Formula, Space group, Method, Magnetisation [T], Spin polarisation at Fermi level [%], observed
GdPt, #62, r²SCAN, 1.88, 9, "saturation moment per atom 3.35 μB (polycrystal, 4.2 K, spontaneous magnetization)"
Ti5NbSn2, #115, r²SCAN, 0.36, 31, -
Ba12Cu6Al, #204, r²SCAN, 0.020, 1, -
CrIrO4, #65, r2SCAN+U, 0.31, 1, -